Task: estimate the hybrid DFT (HSE06) result for EuZrAs2 (R-3m).
Answer: computed band-gap energy 0.00 eV

Task: estimate the hybrid DFT (HSE06) result for Zn(NH3)2Se4 (P21).
Answer: computed band-gap energy 1.86 eV

Q: What does hybrid DFT (HSE06) give for orthorhombic Na3NbOF6 (P2_12_12_1, #19)?
A: The computed band-gap energy is 7.22 eV.

Q: What does hybrid DFT (HSE06) give for monoclinic Na2Sn3Br8 (C2/m, #12)?
A: The computed band-gap energy is 3.12 eV.

Task: estimate the hybrid DFT (HSE06) result for triclinic CaMg7Si8O24 (P1, #1).
Answer: computed band-gap energy 6.72 eV

Task: estimate the hybrid DFT (HSE06) result for Cs2FeGaS4 (C2).
Answer: computed band-gap energy 2.95 eV

Task: estimate the DFT (r2SCAN) result for monoclinic K3U2HfS6 (C2/m, #12).
Answer: computed band-gap energy 0.00 eV

Q: What does DFT (r2SCAN) give for tetragonal Ni6GeTe2 (I4mm, #107)?
A: The computed band-gap energy is 0.00 eV.

Task: estimate the hybrid DFT (HSE06) result for Sr3ScAs3 (Cmce).
Answer: computed band-gap energy 1.93 eV

Q: What does r2SCAN+rVV10 give for La2ONAt (C2/m)?
A: The computed band-gap energy is 2.51 eV.

Task: estimate the hybrid DFT (HSE06) result for rhombohedral KPd2Se3 (R-3m, #166).
Answer: computed band-gap energy 1.20 eV

Q: What does DFT (r2SCAN) give for trigonal CaSn(OH)2Br2 (P3m1, #156)?
A: The computed band-gap energy is 2.69 eV.

Q: What does hybrid DFT (HSE06) give for tetragonal FrNa2NbS4 (I-42m, #121)?
A: The computed band-gap energy is 3.09 eV.

Q: What does hybrid DFT (HSE06) give for Gd2(CN2)NCl (Cmmm)?
A: The computed band-gap energy is 2.85 eV.

Task: estimate the hybrid DFT (HSE06) result for orthorhombic RbZnRhF6 (Imma, #74).
Answer: computed band-gap energy 3.66 eV

Task: estimate the hybrid DFT (HSE06) result for Li2CdZrF8 (I-4).
Answer: computed band-gap energy 8.27 eV

Task: estimate the hybrid DFT (HSE06) result for monoclinic NaTlBe2F6 (C2/c, #15).
Answer: computed band-gap energy 6.54 eV

Q: What does r2SCAN+rVV10 give for orthorhombic Cs2SrBr4 (Cmce, #64)?
A: The computed band-gap energy is 4.93 eV.

Task: estimate the r2SCAN+rVV10 result for monoclinic Fr6H5F (C2/m, #12).
Answer: computed band-gap energy 2.47 eV

Q: What does hybrid DFT (HSE06) give for TiOF2 (P4/mmm)?
A: The computed band-gap energy is 3.84 eV.
Experiment gives TiOF2 (cubic, Pm-3m) a band gap of 2.97 eV (powder, UV-Vis diffuse reflectance).

Q: What does DFT (r2SCAN) give for orthorhombic La2CoPd (Amm2, #38)?
A: The computed band-gap energy is 0.00 eV.

Task: estimate the hybrid DFT (HSE06) result for monoclinic CuSeO3 (C2/m, #12).
Answer: computed band-gap energy 3.27 eV
When CuSeO3 (phase not stated) is measured, the band gap is 3.9 eV.

Task: estimate the hybrid DFT (HSE06) result for K2MoH7 (C2/c).
Answer: computed band-gap energy 1.76 eV

Task: estimate the hybrid DFT (HSE06) result for monoclinic Ca3In2P4 (C2/c, #15).
Answer: computed band-gap energy 1.91 eV

Q: What does hybrid DFT (HSE06) give for triclinic C44H28LiN4 (P-1, #2)?
A: The computed band-gap energy is 0.81 eV.

Task: estimate the hybrid DFT (HSE06) result for cubic Ba2ZnIrO6 (Fm-3m, #225).
Answer: computed band-gap energy 1.80 eV

Task: estimate the DFT (r2SCAN) result for tetragonal La2Ir4GaGe3 (P-4m2, #115).
Answer: computed band-gap energy 0.00 eV

Task: estimate the hybrid DFT (HSE06) result for trigonal La3Al2MoO9 (P-3m1, #164).
Answer: computed band-gap energy 1.70 eV

Task: estimate the r2SCAN+rVV10 result for tetragonal Na2SrBiH (P4/mmm, #123).
Answer: computed band-gap energy 0.53 eV

Task: estimate the hybrid DFT (HSE06) result for triclinic C14H23NO2 (P-1, #2).
Answer: computed band-gap energy 6.00 eV

Task: estimate the hybrid DFT (HSE06) result for orthorhombic TiPS (Immm, #71).
Answer: computed band-gap energy 0.00 eV

Task: estimate the DFT (r2SCAN) result for orthorhombic MgPd3Au4 (C222, #21).
Answer: computed band-gap energy 0.00 eV